Task: estimate the DFT-PBEsol result for ordered Sc<sub>0.25</sub>In<sub>0.5</sub>Ga<sub>0.25</sub>N in C2/m (-1.5% (010) biaxial strain).
Answer: V/N 11.2 Å^3/atom

Task: estimate the WC result for ordered Ta<sub>0.5</sub>Nb<sub>0.5</sub>As<sub>2</sub> in Cm (uniaxial [001] strain of +3%).
Answer: V/N 18.1 Å^3/atom

Q: What does DFT (LDA) give for RuLiZn2 in P4/mmm?
A: The lowest optical phonon frequency at Γ (imaginary shown as negative) is 121.5 1/cm.

Task: estimate the PET-MAD-S 1.6+D3(BJ) (machine-learned potential) result for Hf<sub>2</sub>SnSe<sub>6</sub> in P-3m1.
Answer: lowest optical phonon frequency at Γ (imaginary shown as negative) 18.34 1/cm

Task: estimate the HSE12 result for hexagonal nickel nitride.
Answer: theoretical band gap 0.00 eV

Task: estimate the PET-MAD-S 1.6 (machine-learned potential) result for Sr<sub>2</sub>GeO<sub>4</sub> (strontium orthogermanate) in I4/mmm (+2% (001) biaxial strain).
Answer: V/N 13.3 Å^3/atom

Q: What does r²SCAN+SOC give for BaIn<sub>2</sub>Se<sub>4</sub> in I422?
A: The theoretical band gap is 2.29 eV.
In experiments on BaIn2Se4 (Fddd), the band gap is 2.62 eV (single crystal, 11 K, optical energy gap).

Q: What does DFT-PBEsol give for Bi<sub>2</sub>ScInO in P4/mmm?
A: The density of electronic states g(E) within roughly 0.2 eV on either side of the Fermi level is 0.465 states/eV per atom, the C<sub>11</sub> is 77.73 GPa, the C<sub>12</sub> is 45.39 GPa, the C<sub>13</sub> is 51.55 GPa, the C<sub>33</sub> is 204.9 GPa and the C<sub>44</sub> is 2.47 GPa.

Q: What does PET-OMat-S+D3(BJ) (machine-learned potential) give for zircon (ZrSiO<sub>4</sub>)?
A: The V/N is 11.0 Å^3/atom.
When it is measured, the volume is 10.91 Å³/atom (diffraction).

Task: estimate the DFT (r2SCAN) result for La<sub>4</sub>NAsSb<sub>2</sub> in P2/m.
Answer: average distance from the N site to its 6 nearest neighbors 2.871 Å

Q: What does rVV10 give for Sn<sub>2</sub>PtS<sub>3</sub>Se<sub>3</sub> in P3m1?
A: The E<sub>form</sub> is -0.38 eV/atom.

Q: What does SG4 give for In<sub>3</sub>B<sub>2</sub>AsSb<sub>4</sub> in R3m?
A: The V/N is 26.0 Å^3/atom.